Computed values

* diamond cubic Si: DFT-PBEsol VRH shear modulus G 61.22 GPa, Hill-averaged Young's modulus 150.8 GPa, second-order elastic constant C$_{11}$ 156.2 GPa, second-order elastic constant C$_{12}$ 62.37 GPa, second-order elastic constant C$_{44}$ 73.18 GPa, Voigt-Reuss-Hill Poisson ratio ν$_{VRH}$ 0.232; vs experimental value: shear modulus = 66.5 GPa, Young's modulus = 169 GPa (single crystal, bulk crystal), C11 = 165.78 GPa (single crystal, 298 K), C12 = 63.9 GPa (diamond, 300 K), C44 = 80.36 GPa, Poisson's ratio = 0.27 (single crystal, in (100) plane)
* YNi$_2$Si$_2$ (I4/mmm), (100) facet, 7.9 Å slab: SevenNet-0 (machine-learned potential) γ$_{surf}$ 1.35 J/m2
* GeSiN$_2$O (Cm), neutral Si-on-Ge antisite defect, supercell size: 30 atoms, reference: pure elements: DFT-PBEsol defect formation enthalpy ΔH$_f$ -2.72 eV
* Pb2ZrTiO6 (Amm2): DFT (LDA) conduction-band effective mass 0.33 m₀
* CaCl2-type GeO2 (Pnnm), neutral O vacancy, under -1% of biaxial strain in the (100) plane, 24-atom cell, Ge-rich: DFT-PBEsol defect formation enthalpy ΔH$_f$ 1.97 eV
* AuAg$_9$InSn (P4mm), neutral vacancy on the Ag sublattice (next to 8 Ag and 4 Au), supercell size: 24 atoms, reference: pure elements: PET-OMat-S (machine-learned potential) defect formation enthalpy ΔH$_f$ 0.63 eV
* Pb3ZrTi2O9 (P4mm), In substituting for Ti (site 2 of 2), 1 in 4: PBE+U calculated widest band gap in the vicinity of the Fermi level 2.312 eV, calculated electronic gap between occupied and empty levels 0.000 eV
* Zn$_2$SiGeP$_4$ (I-4): PET-OMat-S (machine-learned potential) E$_{form}$ -0.28 eV per atom
* wurtzite CuH, (10-10) facet, 4.9 Å slab: PET-OMAD-S (machine-learned potential) γ$_{surf}$ 0.48 J/m2
* WMo$_2$ (Fmmm), (100) facet, 7.8 Å slab: DFT-PBEsol γ$_{surf}$ 3.86 J/m2
* Si2CGe (R3m), (11-20) surface, 5.0 Å film: DFT-PBEsol work function 4.89 eV
* MoP$_2$ (Cmc2$_1$), (010) facet, 11.1 Å slab: vdW-DF2 (remark: doubtful: it includes the strain energy of another functional's geometry) γ$_{surf}$ 0.98 J/m2
* AgAuCd$_2$Sb$_2$ (P-4m2): SCAN (remark: doubtful) D(E) averaged from about 0.4 eV below to about 0.4 eV above E$_F$ 0.317 states/eV per atom
* As$_4$P$_3$Br$_3$, neutral vacancy on the As sublattice (next to 4 P) in a sheet, supercell size: 30 atoms, reference: pure elements: DFT-PBE (remark: doubtful) defect formation enthalpy ΔH$_f$ 0.82 eV
* LiCl (Immm), Se-on-Cl substitution, biaxial ε$_∥$ = +1.5% on (110), doping level 1/27: r2SCAN+rVV10 ΔE$_{sub}$ 3.65 eV
* anosovite-type Ta$_3$N$_5$, (001) facet, 10.3 Å slab: DFT-r2SCAN IP 4.97 eV; vs experimental value: Ta3N5 (orthorhombic, Cmcm): ionisation energy = 6.2 eV (nanostructure, UPS)
* Ru2FeSn (Fm-3m), (110) surface, 4.3 Å film: WC (remark: doubtful: it includes the strain energy of another functional's geometry) γ$_{surf}$ 1.87 J/m2
* monoclinic InGaAl4N6 (Cm): DFT-r2SCAN polycrystalline shear wave velocity 4.882 km/s, Θ$_D$ (elastic) 719.2 K
* Li4Mg (C2/m), (100) surface, 20.5 Å film: SevenNet-0 (machine-learned potential) γ$_{surf}$ 0.36 J/m2
* RuRh (P-6m2): RPBE D(E) averaged from about 0.2 eV below to about 0.2 eV above E$_F$ 1.086 states/eV per atom, average Fermi velocity 4.663 10⁵ m/s
* Y$_2$PtPdBi$_2$ (R3m), (11-20) facet, 4.7 Å slab: PET-MAD-S 1.6 (machine-learned potential) γ$_{surf}$ 1.07 J/m2
* BN, Sn substituting for B in a sheet, 1 in 16: DFT-r2SCAN net spin magnetisation per cell 1 μB, max. atomic spin moment m$_s$ 0.292 μB
* InS (P63/mmc), sheet, 3 layers: PBE+D3(BJ) electron affinity (EA) 4.83 eV
* rock-salt ScN (Fm-3m), (001) facet, 9.0 Å slab: LAK calculated bandgap energy 0.67 eV; vs experimental value: bulk ScN (Fm-3m): band gap = 0.9 eV
* NiAl7 (P-6m2), (11-20) surface, 7.1 Å film: DFT-PBEsol work function 4.15 eV
* WMoSe$_4$ (Pmmn), isolated sheet, 1L: DFT-PBE IP 5.20 eV
* InGaTe$_2$ (R-3m), Ge-on-Ga substitution, 1/7 substitution: DFT-PBE ΔE$_{sub}$ 0.37 eV
* In$_2$Al$_2$As$_2$PSb (Amm2): PET-OMAD-S (machine-learned potential) E$_{form}$ -0.23 eV per atom
* Pr$_2$Ni$_2$I (P6$_3$/mmc): HSEsol net magnetic moment μ 1.00 μB per atom
* CoNiSi4 (C2/m), (001) surface, 19.3 Å film: DFT-r2SCAN calculated bandgap energy 0.00 eV
* Al$_4$In$_2$P$_2$As$_3$Sb (Cm): DFT-r2SCAN E$_{form}$ -0.49 eV per atom
* Ge$_2$Sb$_4$S$_3$Te$_5$ (Pm), isolated sheet, 1L: rev-vdW-DF2 E$_{form}$ -0.11 eV per atom